Calculated properties

When ErRh2Zn in Fm-3m is calculated with r²SCAN, the crystallographic density D_x is 11.33 g cm⁻³, the formation energy with respect to competing phases is 23 meV/atom and the density of states at the Fermi energy is 0.51 per eV per atom. When Rb2KFe2S4 in Cmcm is calculated with r²SCAN, the largest local moment is 3.39 μB, the magnetization is 0.00 T and the energetic preference for ferromagnetism over the lowest-lying alternative ordering is -160 meV per magnetic atom. We ran GGA-PBE on MnSbS2Cl in Pnma and found that its computed bandgap energy is 1.3 eV. We ran r2SCAN+rVV10 on monoclinic BaSc2S4 in P21/m, no. 11 and found that its average volume per atom is 26 A^3/atom. We ran r2SCAN+U on CsCo2O4 in I-4 and found that its computed direct band gap is 1.54 eV. When VCuZn2Ga2 in P4/mmm is calculated with r²SCAN, the magnetic moment per atom is 0.1 μ_B/atom. We ran HSE06 on tetragonal KNaAl2Te4 in I-4, no. 82 and found that its magnetic moment per atom is 0.0 μ_B/atom. We ran r2SCAN+U on CdNiCo3O8 in R-3m and found that its crystallographic density D_x is 5.17 g cm⁻³ and its formation energy with respect to competing phases is 87 meV/atom. When tetragonal RhCdH in P4/mmm, no. 123 is calculated with r²SCAN, the compression modulus is 133 GPa. When orthorhombic Sc2TiFe2Si3 in Cmcm, no. 63 is calculated with GGA-PBE, the E_form is -0.7 eV atom⁻¹. We ran HSE06 on Zn2Mo3O8 in R3m and found that its computed direct band gap is 2.60 eV. In experiments on Zn2Mo3O8 (P63mc), the smallest direct gap is 1.9 eV (single crystal, photoelectrochemical photocurrent spectrum). When chalcopyrite AgAlTe2 is calculated with DD-r2SCANH with spin-orbit coupling, the computed bandgap energy is 2.2 eV. Experimentally, AgAlTe2 (I-42d) has a band gap of 2.35 eV.